Computed values

formula; space group; method; ΔE_f [eV/atom]; measured
Sr3Ru(CN)4; Cm, no. 8; r2SCAN+rVV10; -0.6; -
Ag3AsS3; R3c; r²SCAN; -0.2; formation enthalpy = -111.3 kJ/mol (powder, 298 K, high-temperature reaction calorimetry)
ReAlSi; I4mm, no. 107; r2SCAN+rVV10; -0.5; -
BaGaH5; R32, no. 155; r²SCAN; -0.3; -
cerium monosilicide; Pnma, no. 62; r²SCAN; -0.7; -
strontium nitride bromide; R-3m, no. 166; r²SCAN; -1.5; -
YbPd; P2_13, no. 198; r2SCAN+rVV10; -0.7; YbPd (Pm-3m): formation enthalpy = -132 kJ/mol (Knudsen effusion mass loss and mass spectrometry)
Mg3ZnO4; Pm-3m; HSE06; -2.5; -